Simulation summary

Within MACE-MPA-0 (machine-learned potential), Hf<sub>2</sub>VN<sub>3</sub> [P2/m, no. 10] is found to have a heat of formation of -1.54 eV per atom.
Within GGA-PBEsol, stannite Cu<sub>2</sub>HgGeS<sub>4</sub> (+0.75% uniaxial strain along [110]) is found to have an average volume per atom of 19.6 Å3/atom. Experiment gives unstrained Cu2HgGeS4 (I-42m) a volume of 19.84 Å³/atom (diffraction).
Within GGA-PBEsol, ZrHf<sub>3</sub>O<sub>8</sub> [Cm, no. 8] (remark: doubtful) is found to have a hole effective mass (harmonic mean over directions) of 1.093 m_0.
ZnSnGe<sub>2</sub>O<sub>7</sub> [C2, no. 5] was studied in r²SCAN, where its heat of formation equals -1.79 eV per atom.
Within GGA-PBE, MnFe<sub>2</sub>Ge [R-3m, no. 166] (-1.5% biaxial strain in the (0001) plane) (remark: doubtful) is found to have an out-of-plane strain ε<sub>⊥</sub> for the (0001) orientation of 0.919 %.
Within RPBE, Al<sub>2</sub>NP [P-4m2, no. 115] (on the lattice of Ga2NP) (remark: without LO-TO splitting) is found to have a highest phonon wavenumber at q = 0 (without LO–TO splitting) of 450 cm⁻¹.
Within GGA-PBE, TiWN<sub>2</sub> [P-6m2, no. 187] (-1% biaxial strain in the (0001) plane) (remark: doubtful: the average over energy may be far from the value at the Fermi level itself, and can even change the other way) is found to have a density of states within about 0.2 eV of the Fermi energy of 0.379 states/eV per atom.
galena (PbS) [Fm-3m] (+1.2% uniaxial strain along [001]) was studied in r²SCAN, where its average volume per atom equals 26.7 Å3/atom. In experiments on unstrained PbS (Fm-3m), the volume is 26.06 Å³/atom (250 K, diffraction).
A two-dimensional crystal of GeSe (+1% biaxial strain in its plane) was studied in DFT-LDA, where its ΔE vs. the undeformed cell equals 1.748 meV atom⁻¹ and its average in-plane stress (tensile positive) equals 0.723 N/m.
Lu2MnPtO6 [P21/c] was studied in r²SCAN, where its theoretical k-mesh bandgap (can be wider than the actual bandgap, values under 0.1 eV given as 0) equals 1.16 eV.
Within GGA-PBEsol, SnO<sub>2</sub> [C222<sub>1</sub>, no. 20] is found to have an average volume per atom of 22.5 Å3/atom. In experiments on SnO2 (P42/mnm), the volume is 11.92 Å³/atom (diffraction).
AgPbAs [P4<sub>2</sub>/mmc, no. 131] (at 1.5 GPa) was studied in revPBE, where its density of states within about 0.2 eV of the Fermi energy equals 0.259 states/eV per atom.
SnPt<sub>2</sub>S<sub>6</sub> [P-31m, no. 162] (+1% biaxial strain in the (0001) plane) was studied in GLLB-SC, where its hole effective mass (harmonic mean over directions) equals 0.735 m_0.
TaSi<sub>2</sub>C<sub>2</sub>Sn [P3m1, no. 156] was studied in rVV10, where its calculated density equals 7.145 g cm⁻³, its average nearest-neighbor distance ⟨d<sub>NN</sub>⟩ equals 2.085 angstrom, its length of lattice vector a equals 3.115 angstrom, its lattice constant c equals 10.51 angstrom and its mean radius of the first coordination shell around the tantalum site equals 2.678 angstrom.
Within SevenNet-l3i5 (machine-learned potential), Pb<sub>3</sub>SnSTe<sub>3</sub> [P4/mmm, no. 123] (+1% biaxial strain in the (001) plane) is found to have an average volume per atom of 33.4 Å3/atom.
Within PBE+rVV10L, PbAl<sub>2</sub>ZrO<sub>6</sub> [Imm2, no. 44] is found to have a theoretical minimum direct band gap of 3.130 eV.
Within PBE+D3(BJ), W3SnS6Se2 [Pm] (+3% biaxial strain in the (001) plane, other dimensions held) is found to have a density of states within about 0.4 eV of the Fermi energy of 0.185 states/eV per atom, a ΔE vs. the undeformed cell of 22.48 meV atom⁻¹ and an average in-plane stress (σ<sub>xx</sub> + σ<sub>yy</sub>)/2 (tensile > 0) of 5.941 GPa.
Within PBE+D2, Ni<sub>6</sub>BSi<sub>2</sub> [P-62m, no. 189] (+1% biaxial strain in the (0001) plane) is found to have a density of states within about 0.2 eV of the Fermi energy of 0.469 states/eV per atom.
NbMo<sub>4</sub> [I4/mmm, no. 139] was studied in MACE-MPA-0 (machine-learned potential), where its wavenumber of the lowest-lying optical phonon at the Brillouin zone centre (negative if imaginary) equals 54.58 cm⁻¹.
Within SCAN, Pt<sub>3</sub>IrGe<sub>2</sub>Si<sub>2</sub> [Pm, no. 6] (+3% biaxial strain in the (010) plane) is found to have a density of states within about 0.2 eV of the Fermi energy of 0.239 states/eV per atom.
trigonal Te [P3<sub>1</sub>21, no. 152] was studied in DFT-LDA, where its average volume per atom equals 31.4 Å3/atom. In the lab, it shows a volume of 34.00 Å³/atom (diffraction).
InScO<sub>3</sub> [R3c, no. 161] (at 15 GPa) was studied in DFT-LDA, where its theoretical VBM–CBM gap equals 3.15 eV.
Hf<sub>3</sub>Zr<sub>2</sub>N<sub>5</sub> [Immm, no. 71] (-2% biaxial strain in the (100) plane) was studied in GGA-PBE, where its theoretical VBM–CBM gap equals 0.00 eV.
SiGe [R-3m] (-0.75% biaxial strain in the (0001) plane) was studied in GFN1-xTB (tight binding), where its ΔE vs. the undeformed cell equals 1.381 meV atom⁻¹ and its average in-plane stress (σ<sub>xx</sub> + σ<sub>yy</sub>)/2 (tensile > 0) equals -1.289 GPa.
Within GGA-PBEsol, a sheet of PtSe2 (+1% uniaxial strain in its plane, at right angles to a shortest lattice vector) (remark: doubtful) is found to have a hole effective mass (harmonic mean over directions) of 0.685 m_0.
Within GGA-PBEsol, MgZnTe<sub>2</sub> [R3m, no. 160] is found to have an average volume per atom of 30.6 Å3/atom.
Within PBE+D3(BJ), KNbCl<sub>6</sub> [F-43m, no. 216] (+1.6% biaxial strain in the (001) plane) is found to have an average volume per atom of 29.8 Å3/atom.
Within rVV10, GeBiSbTe4 [R3m] (-1.6% biaxial strain in the (0001) plane) is found to have an average volume per atom of 32.1 Å3/atom.
Sr2Mn2ZnSb3 [I4mm] was studied in SevenNet-0 (machine-learned potential), where its heat of formation equals -0.31 eV per atom.
Within GGA-PBEsol, Cr<sub>2</sub>Ga [I4/mmm, no. 139] (on the lattice of Cr2Al) (remark: without LO-TO splitting) is found to have a highest phonon wavenumber at q = 0 (without LO–TO splitting) of 369 cm⁻¹.
Within MACE-MPA-0 (machine-learned potential), Na<sub>2</sub>PO<sub>8</sub>Cl [P3, no. 143] (+3% uniaxial strain along [0001]) is found to have a ΔE vs. the undeformed cell of 1.887 meV atom⁻¹ and a uniaxial stress (tension positive) of 0.875 GPa.
Al<sub>2</sub>TiO<sub>5</sub> [Cmc2<sub>1</sub>, no. 36] (+3% uniaxial strain along [010], other dimensions held) was studied in GGA-PBEsol, where its average nearest-neighbor distance ⟨d<sub>NN</sub>⟩ equals 1.876 angstrom, its d<sub>min</sub>(Ti–first shell) equals 1.845 angstrom and its distance from Ti to its farthest first-shell neighbor equals 2.183 angstrom.